When SrB2S4 in P21/c, no. 14 is calculated with r2SCAN+rVV10, the volume is 18.7 Å³ per atom. In experiments on SrB2S4 (P21/c), the volume is 18.67 Å³/atom (diffraction).

When the (100) surface of BaGaAlTe4 (barium gallium aluminum telluride) in P4/nbm, no. 125 is calculated with RPBE (remark: relaxed again to a volume 10% larger than its try's), the adsorption energy of H by RPBE is 1.18 eV.

We ran DFT-r2SCAN on a neutral Na vacancy in Cs4Na3CaAu8 in Pm and found that its change of the net moment by a vacancy is 0.00 μB.

We ran DFT-HSE06 on Th2AsON in P3m1 and found that its calculated band gap is 1.52 eV.

We ran DFT-HSE06 on GeAs4Te7 in P-3m1, no. 164 and found that its calculated least direct gap is 0.44 eV and its calculated band gap with spin-orbit coupling is 0.05 eV.

When Mn5Fe5Ga2 in C2/m is calculated with DFT-r2SCAN, the bulk modulus is 118 GPa.

When Mn2FeAl3 in C2/m is calculated with DFT-r2SCAN, the shear modulus is 66 GPa and the Young's modulus is 166 GPa.

When trirutile-type MgTa2O6 is calculated with DFT-r2SCAN, the electronic permittivity is 4.69, the lowest optical vibration at Γ is 24 cm⁻¹ and the highest vibration at Γ, with the longitudinal shift is 890 cm⁻¹.

When PbMgCdO4 (lead magnesium cadmium oxide) in Imma, no. 74 is calculated with r2SCAN+rVV10, the density-of-states mass of the electrons is 0.23 mₑ, the density-of-states mass of the holes is 12.61 mₑ, the electrons' least distance to the next band, among the states near their edge is 2.34 eV, the electron mass in the lightest direction is 0.21 mₑ, the electron mass in the heaviest direction is 0.26 mₑ and the distance from the electrons' edge to the other spin's is 0.00 eV.

When Hg5Te4S in R3m, no. 160 is calculated with r2SCAN+rVV10, the shear modulus is 12 GPa and the Young's modulus is 33 GPa.

We ran r2SCAN+rVV10 on Cs3OI in Pm-3m, no. 221 and found that its volume is 39.0 Å³ per atom.

When the (001) surface of Zn3Al2Te6 (zinc aluminum telluride) in P1, no. 1 is calculated with r2SCAN+rVV10 (remark: may be polar), the surface energy is 0.51 J/m².

When the (310) surface of BaGaAlS4 in P4/nbm is calculated with DFT-r2SCAN, the surface energy is 0.42 J/m².

When Sr7CaCu16Si8Se32 in P1, no. 1 is calculated with r2SCANh, the volume is 23.4 Å³ per atom.

We ran DFT-r2SCAN on Ag16Ga8AlB7Se32(100) surface in I-4, no. 82 and found that its surface energy is 0.52 J/m².

When Tl2Ba2Ca3Cu4O12 in I4/mmm is calculated with r2SCAN+rVV10, the energy of formation is -1.87 eV per atom.

When the (11-21) surface of BaPd2Zn3 intermetallic in P6/mmm, no. 191 is calculated with RPBE, the adsorption energy of H by RPBE is -0.05 eV.

We ran DFT-r2SCAN on SrP3 in C2/m and found that its volume is 22.4 Å³ per atom.

When Gd4C2I5 in C2/m, no. 12 is calculated with r2SCAN+rVV10, the shear modulus is 20 GPa and the Young's modulus is 51 GPa.

We ran DFT-r2SCAN on PdPt4 in Immm and found that its calculated band gap is 0.00 eV.

When ScTe2 (scandium telluride) in Immm, no. 71 is calculated with r2SCAN+rVV10, the energy of the cheapest swap of two unlike atoms is 1.86 eV.

When Zr2GeTe in P63/mmc, no. 194 is calculated with DFT-PBEsol, the shear modulus is 57 GPa and the Young's modulus is 147 GPa.

We ran r2SCAN+rVV10, against HSE06's band edges on Pt on In's site in zinc-blende InP in F-43m and found that its defect's donor level, below the conduction-band bottom is 0.90 eV, its defect's acceptor level, above the valence-band top is 0.89 eV and its defect's deepest level, from the nearer band edge is 0.53 eV.

We ran r2SCAN+rVV10 on L12 YIn3 and found that its density is 7.45 g/cm³, its energy above competing phases is -102 meV/atom, its cohesive energy is 3.62 eV/atom and its states at Fermi level is 0.48 per eV per atom.